First-principles data

Crystal  Space group  Case  Functional  Remark  Result  experiment
Cs₂GeCl₅Br  I4mm, no. 107  -  PBEsol+D3  -  bulk modulus 19 GPa  -
NbAlO₄  Cmmm, no. 65  in the TiNbO₄ lattice  mBEEF  -  calculated band gap 1.91 eV  -
Hg₄PbSe₄Te  I4̄m2, no. 119  -  r2SCAN  doubtful: the gap is so narrow that the bands may be inverted  hole mass (harmonic mean over directions) 0.114 m_e  -
Ti₂HfS₆  P3̄1m, no. 162  -1.5% (0001) biaxial strain  vdW-DF-cx  -  energy relative to the unstrained cell 5.189 meV/atom; mean in-plane stress, positive in tension -2.763 GPa  -
ordered Mg₀.₅Zn₀.₅La  Fm3̄m, no. 225  -  MS0  -  density of states within about 0.2 eV of the Fermi level 0.936 states/eV per atom; mean Fermi velocity 3.657 10⁵ m/s  -
CuAu  I4₁/amd, no. 141  -  HSE06  -  volume 15.0 Å³/atom  CuAu (P4/mmm): volume = 14.39 Å³/atom (diffraction)
ordered Mg₀.₂₅Cd₀.₅Hg₀.₂₅Te  Pm, no. 6  -  BEEF-vdW  -  lowest optical phonon at the zone centre (negative if imaginary) 19.39 cm⁻¹  -
ordered K₀.₅Na₀.₅CaBr₃  R3, no. 146  -  PBEsol  -  bulk modulus 22 GPa  -
ScRhAu2  P4/mmm  +1.5% uniaxial strain along [110]  PBEsol  without LO-TO splitting  highest zone-center phonon frequency 229 cm-1  -
GaAu₂Y₃  P4/mmm, no. 123  +0.75% [100] uniaxial strain  HSE06  -  calculated band gap 0.00 eV  -
ZnPdYLa  F4̄3m, no. 216  -  r2SCAN  -  formation energy -0.56 eV/atom  -
AlGa₃In₃As₇  R3m, no. 160  -  PBEsol  -  lowest optical phonon at the zone centre (negative if imaginary) 27.84 cm⁻¹; mean lattice thermal conductivity at 300 K 13.94 W/(m K); lattice thermal conductivity across the c axis at 300 K 15.62 W/(m K); lattice thermal conductivity along the c axis at 300 K 10.58 W/(m K); mean lattice thermal conductivity at 300 K with a single isotope of each element 14.01 W/(m K)  -
HgPdSc₄  P4/mmm, no. 123  -  SevenNet-l3i5 (machine-learned potential)  -  bulk modulus 64 GPa  -
MoZrS₄  Pm, no. 6  +3% biaxial (001) strain at constant perpendicular cell length  HSE06+D3(BJ)  without LO-TO splitting  highest zone-center phonon frequency 406 cm-1  -
InLaSi₂  P3̄m1, no. 164  -4.5% biaxial (112̄0) strain at constant perpendicular cell length  PET-OMAD-S (machine-learned potential)  -  energy relative to the unstrained cell 48.77 meV/atom; mean in-plane stress, positive in tension -8.636 GPa  -
AlPt₄Ti  Cmmm, no. 65  +1% (001) biaxial strain  PBEsol  without LO-TO splitting  highest zone-center phonon frequency 362 cm-1  -